DFT results

SevenNet-l3i5 (machine-learned potential) gives trigonal ordered Sn<sub>0.2</sub>Si<sub>0.8</sub>C (P3m1) (+1% uniaxial strain along [1-100]) a cell volume per atom of 11.7 Å3/atom.

EAM (force field) gives monoclinic ordered W<sub>0.25</sub>Mo<sub>0.75</sub> (P2/m) (+2.4% uniaxial strain along [001], other dimensions held) a strain energy of 12.71 meV/atom and a uniaxial stress (+ tensile, − compressive) of 10.50 GPa.

SCAN gives trigonal ordered GaSb<sub>0.75</sub>As<sub>0.25</sub> (P3m1) (remark: doubtful: it includes the strain energy of another functional's geometry) an enthalpy of formation of -0.17 eV per atom.

PET-MAD-S 1.6 (machine-learned potential) gives monoclinic GeN<sub>8</sub>PbSi<sub>4</sub> (Pm) a minimum optical phonon frequency ω<sub>min</sub> at the Γ point (imaginary modes negative) of 61.43 1/cm.

Experiment gives OZr3 (R-3c) a = 5.63, c = 15.592 Å (diffraction). DFT-PBE predicts that rhombohedral OZr<sub>3</sub> (R-3c) has an a-axis length of 5.659 angstrom, a lattice parameter c of 15.63 angstrom, a calculated density of 6.659 g/cc, a mean nearest-neighbour distance of 2.275 angstrom and a shortest Zr–X distance (X any atom) of 2.275 angstrom.

DFT (r2SCAN) gives monoclinic N<sub>6</sub>Sc<sub>5</sub>Y (C2/m) a calculated energy band gap of 0.37 eV.

DFT-PBE gives orthorhombic ClCsI<sub>2</sub>Pb (Pmmm) (at 4 GPa) an a-axis length of 4.255 angstrom, a b-axis lattice constant of 5.446 angstrom, a lattice parameter c of 8.218 angstrom, a calculated density of 5.488 g/cc, a mean nearest-neighbour distance of 3.129 angstrom and a minimum first-shell distance around Pb of 2.723 angstrom.

PET-OMAD-S+D3(BJ) (machine-learned potential) predicts that trigonal MoS<sub>2</sub>Se<sub>6</sub>W<sub>3</sub> (P3m1) (-3% uniaxial strain along [1-100]) has a strain energy of 11.10 meV/atom and a uniaxial stress (+ tensile, − compressive) of -6.612 GPa.

PBE+U predicts that Li3Mn4CoO8 (C2/m) has a cell volume per atom of 9.7 Å3/atom.

optB86b-vdW gives monoclinic AsNb<sub>2</sub>P<sub>3</sub>Ta<sub>2</sub> (C2) an enthalpy of formation of -0.90 eV per atom.

DFT (r2SCAN) predicts that HfZrO4 (P21/c) has an enthalpy of formation of -3.72 eV per atom.

DFT (LDA) predicts that tetragonal MoReS<sub>6</sub> (P4/mmm) (at 4 GPa) (remark: doubtful) has an electronic density of states near the Fermi level (within about 0.2 eV) of 0.789 states/eV per atom.

SevenNet-l3i5+D3(BJ) (machine-learned potential) predicts that orthorhombic ordered Sn<sub>0.5</sub>Si<sub>0.5</sub>O<sub>2</sub> (Cmmm) (remark: without LO-TO splitting) has an ω<sub>max</sub>(Γ) of 822 1/cm.

DFT-PBE gives orthorhombic Ca<sub>2</sub>O<sub>6</sub>SnZr (Amm2) a calculated density of 4.298 g/cc, a mean nearest-neighbour distance of 2.072 angstrom, an a-axis length of 3.898 angstrom, a b-axis lattice constant of 7.809 angstrom and a mean bond length between the Zr site and its 5 nearest neighbours of 2.037 angstrom.

DFT-PBEsol predicts that Mg4SnSiO8 (F-43m) has a minimum optical phonon frequency ω<sub>min</sub> at the Γ point (imaginary modes negative) of 162.9 1/cm, an average high-frequency dielectric constant of 3.394, a mean long-wavelength refractive index of 1.842 and a n<sub>e</sub> − n<sub>o</sub> of 0.000.

r2SCAN+SOC predicts that Ga3PSb2 (Imm2) has a calculated energy band gap of 0.42 eV.